First-principles data

| formula | symmetry | case | functional | remark | result | experimental value |
|---|---|---|---|---|---|---|
| orthorhombic BaSi2 | Pnma | -0.75% biaxial strain in the (010) plane | PET-OMAD-S+D3(BJ) (machine-learned potential) | - | strain energy 0.730 meV atom⁻¹; direction-averaged in-plane stress σip (positive for tension) -0.585 GPa | - |
| Zn₂SbTi₃O₈ | #166 | +2% (101̄0) biaxial strain | LDA | - | density of states within about 0.4 eV of the Fermi energy 0.362 states/eV per atom | - |
| Nb₈Fe | #69 | - | LDA | - | density of states within about 0.2 eV of the Fermi energy 1.011 states/eV per atom | - |
| PdAg2Te | Cmcm | - | PBEsol | - | cell volume per atom 19.5 Å3/atom | - |
| Sb₄S₃Te₃ | #8 | - | LDA | - | electron effective mass 0.26 mₑ | - |
| Li4WO5 | I4 | - | r2SCAN | doubtful: two programs disagree under PBEsol | computed direct band gap 3.809 eV | Li4WO5 (P-1): optical gap = 4.12 eV (powder, absorption onset in UV-Vis diffuse reflectance) |
| dry ice (carbon dioxide) | - | ε_[110] = -1.5%, uniaxial | DSH | - | computed band gap 12.28 eV | - |
| MgCu2-type HfMo₂ | - | - | rVV10+SOC | - | lowest Γ-point phonon frequency excluding acoustic modes (imaginary reported as negative) 138.2 1/cm | - |
| C₁₈H₁₂Br₄ | #2 | at 6 gigapascals | rVV10 | without LO-TO splitting | highest-frequency Γ mode without LO–TO splitting 3173 1/cm | - |
| TiNbPd₈ | #83 | at 4 gigapascals | r2SCAN | - | density of states within about 0.2 eV of the Fermi energy 0.827 states/eV per atom | - |
| Ba2ScAuS6 | Fm-3m | - | HSE06 | - | computed band gap 0.00 eV | - |
| Mg₂AgAu₃Cd₁₀ | #8 | - | PET-MAD-S 1.6 (machine-learned potential) | - | bulk modulus 67 GPa | - |
| Cr₂AgCu | #123 | - | PET-OMat-S (machine-learned potential) | - | formation energy per atom 0.53 eV/atom | - |
| Ru2CoAgAl6 | Amm2 | at 5 GPa | r2SCAN | - | cell volume per atom 13.4 Å3/atom | - |
| Zr₂CrMnCo₂ | #63 | - | LDA | - | density of states within about 0.4 eV of the Fermi energy 1.303 states/eV per atom; near-EF spin polarization -4.38 %; largest on-site spin moment 1.070 μB | - |
| Al₄AsSb₃ | #7 | - | HSE06 | - | formation energy per atom -0.35 eV/atom | - |
| C₁₂H₂₄N₂S₂ | #2 | - | optB86b-vdW | doubtful: it includes the strain energy of another functional's geometry | formation energy per atom -0.15 eV/atom | - |
| AuNi₂IO₆ | #146 | - | PBEsol | doubtful: the cells may be in different spin or electronic states, so their differences needn't come from the stated change | largest on-site spin moment 1.326 μB | - |
| IrNi₅ | #189 | - | WC | - | net spin moment 0.62 μB/atom | - |
| C2H4FNS | P-1 | at 3 GPa | HSE06+D3 | doubtful: two programs disagree under rev-vdW-DF2 | d_min(H–first shell) 1.011 Å | - |
| La₂S₂Te | #160 | - | optPBE-vdW | - | cell volume per atom 33.0 Å3/atom | - |
| FeCN2 | P-6m2 | - | r2SCAN | - | net spin moment 0.00 μB/atom | - |
| RuF₂Br₂ | #65 | - | PBEsol | not the ground state | largest on-site spin moment 1.541 μB | - |
| Ga₃Al₂P₄As | #160 | +1% (0001) biaxial strain | GFN1-xTB (tight binding) | - | strain energy 1.980 meV atom⁻¹; direction-averaged in-plane stress σip (positive for tension) 1.405 GPa | - |